Calculated properties

At the r²SCAN level, HfTi2V3N6 [No. 12] (-2% [001] uniaxial strain) shows a maximum first-shell Ti–neighbour separation r_max of 2.135 Å and an average lateral strain of 0.412 %.
According to PBEsol, CuAgI2 [No. 115] has a volume per atom of 29.7 A^3/atom.
According to PBE, Sr2NbSnO6 [No. 87] (remark: doubtful: it includes the strain energy of another functional's geometry) has a formation energy from the elements of -2.52 eV/atom.
According to PBEsol, MoSn2 [P6222] has a calculated direct band gap of 0.334 eV.
According to PBEsol, In3GaAlP5 [No. 44] has a volume per atom of 23.2 A^3/atom.
According to PBEsol, CsSb2Se4 [No. 2] ((001) biaxial strain, ε = +1%) has a calculated direct band gap of 1.193 eV.
At the r²SCAN level, Mg4ZnO5 [No. 166] ((10-10) biaxial strain, ε = +3%) shows a calculated direct band gap of 3.488 eV.
At the MACE-MPA-0 (machine-learned potential) level, LaMg2Al3 [P6/mmm] shows a G_VRH of 37.89 GPa, a Hill-averaged Young's modulus of 93.00 GPa, a single-crystal elastic constant C11 of 102.0 GPa, a single-crystal elastic constant C12 of 29.93 GPa, a single-crystal elastic constant C13 of 30.42 GPa and a single-crystal elastic constant C33 of 128.5 GPa.
According to GW (G₀W₀@PBE), Sn2S3Te [No. 5] has a calculated bandgap of 2.49 eV.
According to PET-MAD-S 1.6+D3(BJ) (machine-learned potential), YAlN2 [No. 123] has an incompressibility of 181 GPa.
According to PET-OMat-S (machine-learned potential), Co6AsP [No. 5] has a volume per atom of 11.3 A^3/atom.
According to LDA, GeSc4Te7 [No. 164] has a CBM effective mass of 0.60 m₀.
Measurements on Sr2IrO4 (I41/acd) find a volume of 13.89 Å³/atom (diffraction). According to SevenNet-l3i5 (machine-learned potential), distrontium iridium tetroxide [No. 139] has a volume per atom of 14.3 A^3/atom.
According to MACE-MPA-0 (machine-learned potential), Mn3CoNi4 [Cmmm] (remark: doubtful: it relaxed to a cell whose proportions differ from the given one's by over 8%) has an incompressibility of 133 GPa.
At the r²SCAN level, TaNb2P3 [No. 8] shows an average distance from the P site to its 6 nearest neighbors of 2.539 Å.
Experiment gives ZnS (P63mc) a band gap of 3.91 eV (2H, 2 K, gap at Gamma). At the HSE06@PBE level, wurtzite zinc sulfide [No. 186] (starting prototype: wurtzite) shows a calculated direct band gap of 3.377 eV.
At the PBEsol level, GaAlN2 [No. 156] shows a G_VRH of 112.9 GPa, a Hill-averaged Young's modulus of 284.2 GPa, a single-crystal elastic constant C11 of 363.2 GPa, a single-crystal elastic constant C12 of 132.6 GPa and a single-crystal elastic constant C13 of 97.75 GPa.
According to r²SCAN0, CaMgCl4 [No. 12] (+2% axial strain along [010] at fixed cross-section) has a calculated bandgap of 7.53 eV.
According to SevenNet-l3i5 (machine-learned potential), NbReB [No. 69] has a G_VRH of 85.33 GPa and a Hill-averaged Young's modulus of 234.8 GPa.
At the PBEsol level, LaNi2P2 [No. 139] shows a ρλ along the c-axis of 12.50 10⁻¹⁶ Ω m².
According to PBE0@PBE, Cs4SnS4 [No. 215] has a calculated bandgap of 4.23 eV.
At the PBE level, HgSbSe2 [No. 166] shows a formation energy from the elements of -0.14 eV/atom.
According to SCAN, MoRu2Ir2Al4 [No. 156] has an electronic DOS in a window of about ±0.2 eV centered on the Fermi energy of 0.703 states/eV per atom.
At the vdW-DF-cx level, TaNbP2 [P3m1] (remark: doubtful) shows an electronic DOS in a window of about ±0.2 eV centered on the Fermi energy of 0.421 states/eV per atom.